Simulation summary

| Compound | Symmetry | System | Theory | Remark | Result | experiment |
|---|---|---|---|---|---|---|
| tetragonal PbO | - | - | mBEEF | - | computed widest gap near the Fermi level 1.409 eV; computed gap between filled and empty levels 1.409 eV | band gap 1.96 eV (α, direct) |
| orthorhombic W-Mo compound W₇Mo₅ | Cmmm, #65 | neutral molybdenum antisite on the tungsten site (Mo_{W}) (site 2 of 3), 24-atom simulation cell | r2SCAN meta-GGA | - | density of states within about 0.4 eV of the Fermi level 0.520 states/eV per atom | - |
| (11-20) monoclinic beryllium zinc sulfide BeZnS₂ surface | Cm, #8 | 3.6 Å thick film | DFT-LDA | doubtful: it includes the strain energy of another functional's geometry | surface energy 0.52 J/m2 | - |
| (010) orthorhombic titanium ruthenium silicide TiRu₆Si₅ surface | Cmmm, #65 | 18.7 Å thick film | r2SCAN meta-GGA | - | surface energy 1.63 J/m2 | - |
| monoclinic zirconium titanium tin sulfide ZrTi₂Sn₂S₁₀ | C2/m, #12 | 2D sheet, thickness 1 layer | r2SCAN+D3(BJ) | - | electron effective mass 0.61 m_e | - |
| Ni6CuGe | P-6m2 | Pt substituting for Ni (site 1 of 2), 1 in 18 | DFT (PBEsol) | - | substitution energy -0.05 eV | - |
| Fe2Al3Si | Fd-3m | - | DFT-LDA | - | density of states within about 0.4 eV of the Fermi level 0.582 states/eV per atom | - |
| (11-20) hexagonal francium yttrium oxide FrYO₂ surface | P6₃/mmc, #194 | 8.9 Å thick film | r2SCAN meta-GGA | - | mean distance to the nearest neighbour 2.403 Å; distance between the film's outermost nuclei 8.939 Å; shortest distance between two atoms 2.126 Å | - |
| (110) tetragonal Nb-Mo-Al compound Nb₅Mo₄Al surface | P4/mmm, #123 | 4.6 Å thick film | MACE-MPA-0 (machine-learned potential) | - | surface energy 2.12 J/m2 | - |
| (110) cubic Hf-Mn-Ir-Rh compound HfMnIrRh surface | F-43m, #216 | 6.6 Å thick film | PBEsol+DMFT | - | largest lasting moment of a d shell in the paramagnet 4.075 μB; largest instantaneous moment of a d shell 4.160 μB | - |
| tetragonal Nd-Cu-Al compound NdCuAl₃ | I4mm, #107 | - | PBEsol+U+SOC | - | density of states within about 0.2 eV of the Fermi level 0.265 states/eV per atom; largest spin moment on one atom 2.833 μB; largest orbital moment on one atom, in size 2.082 μB | - |
| (10-10) hexagonal strontium platinum silicide SrPt₃Si₂ surface | P6₃/mmc, #194 | 10.9 Å thick film | HSE06 hybrid DFT | doubtful: it includes the strain energy of another functional's geometry | surface energy 1.60 J/m2 | - |
| hR24-WB₃ | - | carbon substituting for boron (C_{B}), 1-in-24 replacement | r2SCAN meta-GGA | - | density of states within about 0.4 eV of the Fermi level 0.123 states/eV per atom | - |
| AlB7N4P4 | Cm | - | r2SCAN+D3(BJ) | - | lattice constant a 26.66 Å; lattice constant b 2.611 Å; lattice constant c 5.034 Å; density 2.693 g/cm³; mean distance to the nearest neighbour 1.617 Å; β of the conventional cell 95.88 ° | - |
| HfZr3VN5 | I4mm | (110) surface, 4.5 Å film | r2SCAN meta-GGA | not the ground state | surface energy 1.59 J/m2 | - |
| RhCo3 | P63/mmc | - | DFT (PBEsol) | - | elastic constant C13 129.9 GPa; elastic constant C33 442.4 GPa; elastic constant C44 106.1 GPa; largest spin moment on one atom 1.721 μB; Poisson's ratio (Hill average) 0.296; longitudinal speed of sound in a polycrystal 5.967 km/s | - |
| hexagonal TiPo | P6₃/mmc, #194 | - | DFT-LDA | - | formation energy -0.25 eV/atom | - |
| Ag3TeS3 | P21/m | (001) surface, 8.1 Å film | rev-vdW-DF2 | doubtful: it includes the strain energy of another functional's geometry | surface energy 0.46 J/m2 | - |
| iron cobalt nitride Fe₆Co₂N | - | (101)-cut slab, ≈8-Å-thick layer with the outermost Co substituted by Ni, indices in the ordered crystal's lattice basis | DFT (PBEsol) | - | work function 4.91 eV | - |
| trigonal calcium palladium aluminum germanide Ca₃PdAl₃Ge₂ | P31m, #157 | gallium substituting for germanium (Ga_{Ge}), 1-in-6 replacement | r2SCAN meta-GGA | - | density of states within about 0.4 eV of the Fermi level 0.385 states/eV per atom | - |
| cubic titanium niobium nitride Ti₃NbN₄ | Pm-3m, #221 | tantalum substituting for niobium (Ta_{Nb}), 1-in-4 replacement | r2SCAN-L | - | density of states within about 0.4 eV of the Fermi level 0.461 states/eV per atom | - |
| triclinic niobium tungsten sulfide NbWS₄ | P1, #1 | neutral tungsten antisite on the niobium site (W_{Nb}), 36-atom simulation cell | GFN1-xTB (tight binding) | - | density of states within about 0.4 eV of the Fermi level 0.630 states/eV per atom | - |
| rock-salt ScAs | Fm-3m | - | HSE06 hybrid DFT | - | computed band gap 0.00 eV | band gap 0 eV (metallic, no gap) |
| Ti4Ir3 | P63/m | (10-10) surface, 12.9 Å film | HSE06 hybrid DFT | - | work function 3.72 eV | - |